Simulation summary

Task: estimate the r²SCAN+rVV10 result for hexagonal Tb(0001)/hexagonal NbB₂(0001).
Answer: interface separation energy 4.70 J/m², shortest interfacial contact distance 2.60 Å and contact potential across the interface -3.03 eV

Task: estimate the r²SCAN with HSE06 band edges result for the interface between HfIn and HfO₂ (remark: a learned potential made the glass; doubtful).
Answer: p-type barrier height 4.15 eV

Q: What does r²SCAN give for Y₃ScO [Pm3̄m, No. 221]?
A: The formation energy per atom is -1.19 eV/atom.

Q: What does r²SCAN+rVV10 with HSE06 band edges give for rhombohedral InGaZnO₄(112̄0) on a rhombohedral AlF₃(011̄2) substrate?
A: The valence band offset of InGaZnO₄ with respect to AlF₃ is 3.73 eV and the conduction band offset of InGaZnO₄ with respect to AlF₃ is -4.03 eV.

Q: What does r²SCAN+rVV10 give for Pna21 BeSiN2(010) on R-3c Al2O3(01-12)?
A: The interface separation energy is 3.32 J/m², the shortest interfacial contact distance is 1.65 Å and the interface dipole is 1.16 eV.

Experimentally, Ca3WO6 (P21/c) has a band gap of 3.6 eV (powder, diffuse reflectance).
Q: What does HSE give for Ca₃WO₆ [P2₁/c, No. 14]?
A: The calculated lowest direct bandgap is 4.90 eV and the calculated band gap with SOC is 4.64 eV.

Task: estimate the r²SCAN+rVV10 with HSE06 band edges result for Al-terminated LiAlO₂(101) with a Ru(0001) overlayer.
Answer: n-type barrier height 3.44 eV

Q: What does r²SCAN+rVV10 with HSE06 band edges give for Fm-3m Ir(111) on P42/mnm ZnF2(101) (remark: this method failed a lab check: a barrier's change between two metals on one substrate)?
A: The n-type barrier height is 2.40 eV and the p-type barrier height is 3.75 eV.

Task: estimate the r²SCAN+rVV10 result for tetragonal LaSF(001)/cubic InP(100), coincidence cell 2.
Answer: interface separation energy 1.09 J/m², shortest interfacial contact distance 2.76 Å and interface dipole -0.0216 eV

Task: estimate the r²SCAN+rVV10 with HSE06 band edges result for the Ti(0001)/GeSe monolayer junction (remark: the sheet didn't stay whole; this method failed a lab check: a barrier's change between two contacts, against spectra).
Answer: n-type barrier height 1.13 eV and p-type barrier height 0.743 eV

Task: estimate the r²SCAN+rVV10 with HSE06 band edges result for BaF₂(111) with a Mg(0001) overlayer.
Answer: n-type barrier height 2.14 eV

Q: What does r²SCAN give for a Mo contact on Ge(001)?
A: The γ_int is 1.32 J/m².

Task: estimate the a dielectric-dependent hybrid + SOC result for the LaLuO₃/La₀.₅Bi₀.₅Ga₀.₂₅Lu₀.₇₅O₃ heterojunction on BaZr₀.₂₅Hf₀.₇₅O₃(001).
Answer: valence band offset of LaLuO₃ with respect to La₀.₅Bi₀.₅Ga₀.₂₅Lu₀.₇₅O₃ -0.167 eV, calculated Eg(LaLuO₃) 6.56 eV and calculated Eg(La₀.₅Bi₀.₅Ga₀.₂₅Lu₀.₇₅O₃) 4.21 eV

Q: What does r²SCAN give for Mn₃Co₄Ga [I4/mmm, No. 139]?
A: The atomic volume is 11.4 Å^3/atom.

Q: What does r²SCAN+rVV10 give for tetragonal W₅Si₃(100)/orthorhombic AgCd₂GaS₄(100)?
A: The shortest interfacial contact distance is 2.42 Å and the interface dipole is -0.617 eV.

Q: What does r²SCAN+rVV10 with HSE06 band edges give for tetragonal ZrO₂(101) on an orthorhombic CaSc₂O₄(100) substrate?
A: The valence band offset of ZrO₂ with respect to CaSc₂O₄ is -1.15 eV and the conduction band offset of ZrO₂ with respect to CaSc₂O₄ is -0.650 eV.

Q: What does r²SCAN+rVV10 give for rhombohedral NiS(022̄1)/orthorhombic CaSnO₃(010) (remark: this method failed a lab check: work of separation)?
A: The interface separation energy is 0.990 J/m².

Task: estimate the r²SCAN+rVV10 with HSE06 band edges result for cubic V(100) on top of trigonal CaMg₂N₂(0001) (remark: this method failed a lab check: a barrier's change between two metals on one substrate).
Answer: n-type barrier height 0.812 eV and p-type barrier height 2.49 eV

Q: What does r²SCAN+rVV10 with HSE06 band edges give for CaTiO₃(001) with an Au(001) overlayer?
A: The n-type barrier height is 0.914 eV.

Q: What does r²SCAN+rVV10 give for cubic GaAs(110)/rhombohedral B(112̄0)?
A: The interface separation energy is 1.71 J/m², the shortest interfacial contact distance is 2.00 Å and the interface dipole is 0.256 eV.

Q: What does r²SCAN+rVV10 give for cubic Al(111)/orthorhombic NiSi(111)?
A: The interface separation energy is 3.06 J/m², the shortest interfacial contact distance is 2.26 Å and the contact potential across the interface is -0.386 eV.

Q: What does r²SCAN+rVV10 with HSE06 band edges give for P-4m2 AlInAs2(001) [zincblende (100)] on I4/mmm PbF4(001)?
A: The valence band offset of AlInAs₂ with respect to PbF₄ is 3.56 eV and the conduction band offset of AlInAs₂ with respect to PbF₄ is 1.21 eV.

Task: estimate the r²SCAN+rVV10 with HSE06 band edges result for WSeS on PtTe2 (remark: this method failed a lab check: barrier for holes).
Answer: valence band offset of PtTe₂ with respect to WSeS 1.27 eV

Task: estimate the r²SCAN+rVV10 result for trigonal Co₂AlSi₂(011̄1)/hexagonal WC(101̄1), coincidence cell 4.
Answer: interface separation energy 3.59 J/m², shortest interfacial contact distance 2.04 Å and contact potential across the interface 0.471 eV